- W-Ir-Rh compound WIrRh2 (space group Cmcm, no. 63): HSE06 DOS within ~0.4 eV of EF 0.516 states/eV per atom, highest zone-center phonon frequency of the computed cell 247.8 cm-1, mixing enthalpy with respect to P63/mmc WIr3 and P63/mmc WRh3 -2.960 meV per atom
- BaAu2Si2 (barium gold silicide) (space group Fmmm, no. 69): HSE06 DOS within ~0.4 eV of EF 0.310 states/eV per atom, highest zone-center phonon frequency of the computed cell 314.8 cm-1
- cobalt ditelluride (CoTe2) (space group Pa-3, no. 205): rSCAN DOS within ~0.4 eV of EF 0.679 states/eV per atom
- Nb-Ir-Pt compound Nb2Ir3Pt3 (space group Fmmm, no. 69): LDA (VWN) DOS within ~0.4 eV of EF 0.605 states/eV per atom
- Ba2Ga2AlSi (barium gallium aluminum silicide) (space group P-4m2, no. 115): HISS DOS within ~0.4 eV of EF 0.256 states/eV per atom, highest zone-center phonon frequency of the computed cell 273.4 cm-1
- Zr-Ag-In compound Zr4AgIn (space group P2/m, no. 10): optB88-vdW DOS within ~0.4 eV of EF 0.949 states/eV per atom
- Pd2Sr2SbAs (space group C2/m, no. 12): r²SCAN (remark: doubtful) DOS within ~0.4 eV of EF 0.579 states/eV per atom
- B19 titanium nickelide (space group Pmma, no. 51): r²SCAN DOS within ~0.4 eV of EF 0.914 states/eV per atom, unscreened plasma energy averaged over polarisation directions 4.193 eV, ⟨ρλ⟩ (orientational average) 10.42 10⁻¹⁶ Ω m²
- Nb3Ag2 (space group Fmmm): r²SCAN DOS within ~0.4 eV of EF 0.613 states/eV per atom, highest zone-center phonon frequency of the computed cell 246.0 cm-1
- rock-salt InN (space group Fm-3m): PBEsol DOS within ~0.4 eV of EF 0.146 states/eV per atom, Voigt–Reuss–Hill shear modulus 104.7 GPa, Young's modulus (Voigt–Reuss–Hill average) 262.8 GPa, stiffness matrix element C11 287.7 GPa, stiffness matrix element C12 124.7 GPa, stiffness matrix element C44 123.8 GPa
- Y-Ni-Al compound YNiAl2 (space group P4/mmm, no. 123): WC DOS within ~0.4 eV of EF 0.655 states/eV per atom
- Rh-Ni-Ir-Al compound Rh4NiIrAl6 (space group I4/mmm, no. 139): r²SCAN DOS within ~0.4 eV of EF 0.370 states/eV per atom
- Ti-Nb-W-Al compound TiNbWAl (space group Cmm2, no. 35): HSE06 DOS within ~0.4 eV of EF 0.390 states/eV per atom
- Ni3Se5O (space group R3, no. 146): TASK DOS within ~0.4 eV of EF 0.473 states/eV per atom
- Cr-Au compound CrAu4 (space group C2/m, no. 12), +4.5% biaxial (001) strain at constant perpendicular cell length: HSE06 DOS within ~0.4 eV of EF 0.280 states/eV per atom, largest single-site spin moment (m_max) 4.197 μ_B, strain energy Es 52.98 meV per atom, average in-plane stress (tensile positive) 9.617 GPa; vs lab value: unstrained CrAu4 (Au4X structure, I4/m): ordered moment 3.2 μB (for Cr, literature magnetic measurement)
- Zr4PdPtSi4 (zirconium palladium platinum silicide) (space group C2/m, no. 12): HSE12 DOS within ~0.4 eV of EF 0.390 states/eV per atom, mixing enthalpy with respect to Immm Zr2PtSi2 and Immm Zr2PdSi2 -1.748 meV per atom
- 1T-tantalum(IV) selenide: HSE06+D3(BJ) DOS within ~0.4 eV of EF 0.384 states/eV per atom
- Sr-Ag-Al-Sn compound Sr6Ag3AlSn2 (space group C2, no. 5), uniaxially strained by +2% along [001]: MS1 DOS within ~0.4 eV of EF 0.713 states/eV per atom
- Ru-Pt compound RuPt (space group Pmma, no. 51), keeping the FePt lattice: PBEsol DOS within ~0.4 eV of EF 1.314 states/eV per atom, highest zone-center phonon frequency of the computed cell 268.1 cm-1
- SrInO3 (space group Pm-3m): TPSS DOS within ~0.4 eV of EF 0.791 states/eV per atom
- MgGaP (magnesium gallium phosphide) (space group P4/nmm, no. 129): r²SCAN DOS within ~0.4 eV of EF 0.310 states/eV per atom, highest zone-center phonon frequency of the computed cell 363.4 cm-1
- Co-Mn compound CoMn (space group P4/mmm, no. 123): LDA DOS within ~0.4 eV of EF 1.781 states/eV per atom, spin polarization P close to the Fermi level -12.50 %, largest single-site spin moment (m_max) 2.141 μ_B
- Ta-Mn-Mo compound Ta8MnMo (space group P-1, no. 2): v2-sregTM DOS within ~0.4 eV of EF 0.898 states/eV per atom
- Ta-Nb-Mo compound Ta4NbMo (space group Amm2, no. 38): r²SCAN DOS within ~0.4 eV of EF 1.124 states/eV per atom, highest zone-center phonon frequency of the computed cell 208.7 cm-1, mixing enthalpy with respect to Cmmm Nb5Mo and Cmmm Ta5Mo -7.344 meV per atom